Relaxed structures from a DFT study of AlSb (F-43m) with S on 1.56% of the Sb sites (2.7×10²⁰ cm⁻³); periodic array of neutral dopants, at the undoped r2SCAN+rVV10 lattice

They can include metastable forms, forms that only their symmetry keeps from distorting, and reference structures, such as a clean host or a free molecule. Many lattices were held, and may come from another functional.

A doped cell (64 Al, 1 S and 63 Sb atoms), relaxed in r2SCAN on the undoped crystal's lattice:
128
Lattice="0 12.3163 12.3163 12.3163 0 12.3163 12.3163 12.3163 0" pbc="T T T"
Al 3.08 3.079 0.001
Al 9.237 9.236 0.001
Sb 1.541 1.501 1.501
Sb 4.619 4.619 1.54
Sb 7.698 7.697 1.54
Sb 10.815 10.775 1.501
Al 3.08 0.001 3.079
Al 0 3.06 3.06
Al 6.158 3.079 3.079
Al 3.077 6.157 3.081
Al 9.237 6.158 3.079
Al 6.16 9.24 3.081
Al 12.315 9.236 3.079
Al 9.256 12.316 3.06
Sb 4.619 1.54 4.619
Sb 1.534 4.619 4.619
Sb 7.698 4.619 4.619
Sb 4.619 7.697 4.619
Sb 10.776 7.697 4.619
Sb 7.698 10.783 4.619
Sb 13.856 10.777 4.618
Sb 10.779 13.853 4.615
Al 3.077 3.081 6.157
Al 9.237 3.079 6.158
Al 0 6.177 6.177
Al 6.158 6.158 6.158
Al 3.08 9.236 6.158
Al 9.236 9.24 6.157
Al 15.395 9.237 6.159
Al 6.139 12.316 6.177
Al 12.317 12.316 6.159
Al 9.237 15.396 6.158
Sb 7.698 1.54 7.697
Sb 4.619 4.619 7.697
Sb 10.776 4.619 7.697
Sb 1.541 7.736 7.736
Sb 7.698 7.697 7.697
Sb 13.855 7.698 7.698
Sb 4.58 10.775 7.736
Sb 10.777 10.775 7.698
Sb 16.935 10.778 7.698
Sb 7.694 13.853 7.7
Sb 13.857 13.856 7.698
Sb 10.779 16.939 7.7
Al 9.237 0.001 9.236
Al 6.16 3.081 9.24
Al 12.315 3.079 9.236
Al 3.08 6.158 9.236
Al 9.236 6.157 9.24
Al 15.395 6.159 9.237
Al 6.159 9.236 9.236
Al 12.317 9.237 9.237
Al 18.473 9.237 9.237
Al 9.238 12.316 9.237
Al 15.395 12.316 9.237
Al 6.139 15.376 9.237
Al 12.317 15.394 9.237
Al 9.256 18.493 9.237
Al 0.086 9.323 9.323
Al 2.993 12.23 9.323
Sb 10.815 1.501 10.775
Sb 7.698 4.619 10.783
Sb 13.856 4.618 10.777
Sb 4.58 7.736 10.775
Sb 10.777 7.698 10.775
Sb 16.935 7.698 10.778
S 1.54 10.777 10.777
Sb 7.697 10.777 10.777
Sb 13.856 10.777 10.777
Sb 20.014 10.777 10.777
Sb 4.58 13.818 10.778
Sb 10.777 13.856 10.778
Sb 16.935 13.856 10.775
Sb 7.698 16.935 10.771
Sb 13.856 16.935 10.777
Sb 10.815 20.052 10.778
Al 2.993 9.323 12.23
Al 0.086 12.23 12.23
Al 9.256 3.06 12.316
Al 6.139 6.177 12.316
Al 12.317 6.159 12.316
Al 9.238 9.237 12.316
Al 15.395 9.237 12.316
Al 6.159 12.317 12.317
Al 12.317 12.316 12.316
Al 18.473 12.316 12.316
Al 9.236 15.397 12.314
Al 15.395 15.394 12.316
Al 6.16 18.473 12.314
Al 12.315 18.474 12.317
Sb 4.58 10.778 13.818
Sb 13.855 20.052 13.818
Sb 10.779 4.615 13.853
Sb 7.694 7.7 13.853
Sb 13.857 7.698 13.856
Sb 10.777 10.778 13.856
Sb 16.935 10.775 13.856
Sb 7.698 13.857 13.857
Sb 13.855 13.856 13.856
Sb 20.018 13.853 13.853
Sb 10.776 16.935 13.857
Sb 16.933 16.939 13.853
Al 9.237 6.158 15.396
Al 6.139 9.237 15.376
Al 12.317 9.237 15.394
Al 9.236 12.314 15.397
Al 15.395 12.316 15.394
Al 12.319 15.397 15.397
Al 18.475 15.396 15.396
Al 15.395 18.493 15.376
Sb 10.779 7.7 16.939
Sb 7.698 10.771 16.935
Sb 13.856 10.777 16.935
Sb 10.776 13.857 16.935
Sb 16.933 13.853 16.939
Sb 13.862 16.935 16.935
Sb 20.014 16.935 16.935
Sb 16.933 20.016 16.931
Al 9.256 9.237 18.493
Al 6.16 12.314 18.473
Al 12.315 12.317 18.474
Al 15.395 15.376 18.493
Al 12.319 18.473 18.473
Al 18.475 18.474 18.474
Sb 16.933 16.931 20.016
Sb 20.018 20.016 20.016
Sb 10.815 10.778 20.052
Sb 13.855 13.818 20.052
